| Formula | Symmetry | Case | measured | Functional | Remark | Result |
|---|---|---|---|---|---|---|
| Al | Pa3̄, #205 | - | Al (Fm-3m): band gap 0 eV (a metal, no gap) | HSE12s | - | calculated band gap 0.0 eV |
| Al2TeSe | - | sheet | - | HSEsol | - | calculated band gap 2.2 eV |
| LiS | P6₃/mmc, #194 | +4.5% biaxial strain in the (0001) plane | - | PBEsol | doubtful | hole mass (harmonic mean over directions) 0.794 m_e |
| Ca₂CdAsBi | Cmc2₁, #36 | - | - | r2SCAN | - | formation energy -1.0 eV/atom |
| Hg₃SnZnTe₅ | R3m, #160 | - | - | PET-OMat-S (machine-learned potential) | - | formation energy -0.1 eV/atom |
| LiNbRuSi | F4̄3m, #216 | - | - | LDA | - | formation energy -0.5 eV/atom |
| IrPt4Ni3 | I4/mmm | - | - | LDA | doubtful: it includes the strain energy of another functional's geometry | formation energy 0.0 eV/atom |
| Cd2MgWO6 | P21/c | - | - | HSE06 | - | onset of strong absorption (10 per μm) 4.418 eV; reflectance at 589 nm 14.94 %; refractive index at 589 nm 2.260; extinction coefficient at 589 nm 0.000; refractive index at 193 nm 1.536; extinction coefficient at 193 nm 1.158 |
| HfZrMo₄O₁₆ | Pm, #6 | -0.8% biaxial strain in the (001) plane | - | PBEsol | - | volume 18 Å³/atom |
| BiSeI | P2₁/m, #11 | - | - | rev-vdW-DF2 | - | lowest optical phonon at the zone centre (negative if imaginary) 37.73 cm⁻¹ |
| Ag₈Co | I4/mmm, #139 | - | - | EAM (force field) | not the ground state | elastic constant C44 55.31 GPa; Poisson's ratio (Hill average) 0.353; longitudinal speed of sound in a polycrystal 3.948 km/s; transverse speed of sound in a polycrystal 1.883 km/s; elastic Debye temperature 247.9 K |
| Zr₃AlC | Pm3̄m, #221 | +0.5% biaxial strain in the (001) plane | - | N12 | - | volume 18 Å³/atom |
| Ga₂Se₃ | P6₁, #169 | +0.5% biaxial strain in the (10-10) plane | unstrained Ga2Se3 (Cc): band gap 2.28 eV (optical absorption edge) | r2SCAN | - | calculated band gap 1.4 eV |
| double perovskite Cs₂NaYbCl₆ | - | - | - | r2SCAN | - | electron effective mass 1.22 m_e |
| Ti₃W₃C₄ | P3m1, #156 | - | - | PBEsol | - | volume 12 Å³/atom |
| Fe₃C₂ | Cmcm, #63 | - | - | HISS | doubtful: it relaxed to a cell whose proportions differ from the given one's by over 8% | volume 10 Å³/atom |